## 4H-zinc selenide
r2SCAN meta-GGA results
mean atomic volume: 23 A^3/atom
lab value: ZnSe (F-43m): volume 22.76 Å³/atom (diffraction)

## monoclinic PdPt3Si4 [No. 6], Ni_Pt defect (site 2 of 3), 1 of 12 replaced
r2SCAN meta-GGA results
density of states N(E) averaged over approximately E_F ± 0.4 eV: 0.249 states/eV per atom

## (10-10)-oriented trigonal ordered Hf0.5Ti0.5N surface [No. 164], 8.0 Å slab
GGA-PBE results
E_surf: 1.6 J/m2

## MoSSe [P3m1], Br substituting for Se (site 3 of 4), 25% Br
DFT-LDA results
calculated HOMO-LUMO gap: 0.000 eV

## hexagonal molybdenum trioxide [No. 191]
GGA-PBE results
elastic stiffness coefficient c44: 54.07 GPa
Poisson's ratio (Hill): 0.239
longitudinal wave speed c_L in a polycrystal: 8.693 km s⁻¹
S-wave velocity of the polycrystalline material: 5.090 km s⁻¹
Debye temperature derived from elastic moduli: 678.2 K
lab value: MoO3 (Pnma): Debye temperature 340 K (calorimetric, specific heat)

## CuPt-ordered Ga2PAs [R3m], (11-20) surface, 4.0 Å film
PBE0@PBE results
calculated band gap: 3.2 eV
lab value: bulk Ga2PAs (alloy, F-43m): band gap 2.0 eV (300 K)

## Cd2SSe [P3m1], (11-20) surface, 4.2 Å film
HSE06@PBE results
calculated minimum direct energy gap: 3.122 eV

## hexagonal NbMoSe4 [No. 187], Mo_Nb[0] defect, supercell of 24 atoms
GFN1-xTB (tight binding) results
remark: doubtful: it relaxed to a cell whose proportions differ from the given one's by over 8%
density of states N(E) averaged over approximately E_F ± 0.4 eV: 0.429 states/eV per atom

## cubic TiKRbCl6 [No. 216]
GGA-PBEsol results
remark: doubtful: the cell and its end members may not have kept one structure
excess enthalpy over a mechanical mixture of Fm-3m K2TiCl6 and Fm-3m Rb2TiCl6: 0.812 meV atom⁻¹

## tetragonal In3P2As [No. 139]
r2SCAN meta-GGA results
mean atomic volume: 22 A^3/atom

## W2SSe3 [C2/m], sheet, 1 layer
rev-vdW-DF2 results
calculated minimum direct energy gap: 1.642 eV

## orthorhombic ordered Zr0.5Ti0.5O2 [No. 31]
GGA-PBEsol results
lattice parameter along the a axis: 3.896 angstrom
b-axis lattice constant: 6.241 angstrom
c lattice constant: 9.275 angstrom
volumetric mass density: 2.991 g cm⁻³
mean nearest-neighbour distance: 1.885 angstrom
minimum atomic pair distance r_min: 1.791 angstrom
lab value: Zr0.5Ti0.5O2 (orthorhombic, Pbcn): density 5.15 g/cm³ (theoretical density from unit cell)

## cubic ordered LiZnAs0.75P0.25 [No. 215], Ga_Zn defect, 6.25% Ga doping
GGA-PBE results
remark: doubtful: the moment doesn't fit the electron count, so bands are partly filled on this k-mesh
total magnetic moment per cell: 0.748 Bohr magnetons
maximum local spin moment: 0.144 Bohr magnetons

## (010)-oriented orthorhombic tantalum pentoxide surface [No. 59], 13.0 Å slab
GGA-PBE results
calculated band gap: 1.0 eV
lab value: Ta2O5 (phase not stated): band gap 4.0 eV (n-type)

## (100)-oriented rutile vanadium dioxide surface, 9.1 Å slab
GGA-PBEsol results
mean nearest-neighbour distance: 1.825 angstrom
extent of the slab's atomic coordinates along the surface normal: 8.752 angstrom
minimum atomic pair distance r_min: 1.743 angstrom

## tetragonal ordered InP0.4As0.4Sb0.2 [No. 119]
PET-MAD-S 1.6 (machine-learned potential) results
mean atomic volume: 29 A^3/atom

## CrAsS4, 2D sheet
r2SCAN meta-GGA results
remark: not the ground state
CBM depth below vacuum: 5.5 eV

## trigonal WRu2N3 [No. 156], V_W[0] defect (site 2 of 2), supercell of 48 atoms
GGA-PBEsol results
average displacement of first-nearest-neighbor atoms away from the defect site: -0.087 angstrom
maximum host-atom displacement Δr_max: 0.128 angstrom

## trigonal diniobium carbide [No. 164]
GGA-PBE results
density of states N(E) averaged over approximately E_F ± 0.2 eV: 0.458 states/eV per atom

## cubic In2FeO4 [No. 227]
SevenNet-0 (machine-learned potential) results
mean atomic volume: 13 A^3/atom

## monoclinic La4TeS3O4 [No. 8]
GGA-PBE results
mean atomic volume: 21 A^3/atom

## (100)-oriented orthorhombic WTa surface [No. 65], 9.7 Å slab
GGA-PBEsol results
work function: 3.4 eV

## trigonal GaIn2Te3 [No. 164], V_In[0] defect, 24-atom cell, μ_i = μ_i(pure element)
PET-MAD-S 1.6 (machine-learned potential) results
defect formation energy: 0.4 eV

## aluminum nitride, 2D sheet
r2SCAN meta-GGA results
CBM depth below vacuum: 2.1 eV

## (11-20)-oriented hexagonal molybdenum mononitride surface [No. 194], 5.7 Å slab
DFT-LDA results
remark: doubtful: it includes the strain energy of another functional's geometry
E_surf: 2.9 J/m2

## tetragonal ordered Mg0.8Zn0.2O [No. 87]
SevenNet-l3i5 (machine-learned potential) results
ΔH_f: -2.4 eV/atom

## trigonal B2AlAsSb2 [No. 156], As_i[0] defect, 24-atom cell, μ_i = μ_i(pure element)
GGA-PBEsol results
defect formation energy: 3.2 eV

## ZrTiAl2Sb2 [F222], neutral Ti vacancy, 36-atom cell, from the pure elements
r2SCAN meta-GGA results
remark: doubtful: it includes the strain energy of another functional's geometry
defect formation energy: 2.6 eV

## beta-Si3N4 [P63/m], neutral Si interstitial, 28-atom cell
PBE0@PBE results
calculated HOMO-LUMO gap: 2.584 eV

## rhombohedral AlMg [No. 166], Sn_Al defect, 1 of 16 replaced
MACE-MPA-0 (machine-learned potential) results
energy of substitution: -0.2 eV

## monoclinic CaNaHSiO4 [No. 4]
HSE06@PBE results
calculated widest DOS gap near the Fermi level E_F: 6.366 eV
calculated HOMO-LUMO gap: 6.366 eV

## (010)-oriented orthorhombic PdPtSi2 surface [No. 26], 6.1 Å slab
MACE-MPA-0 (machine-learned potential) results
E_surf: 1.7 J/m2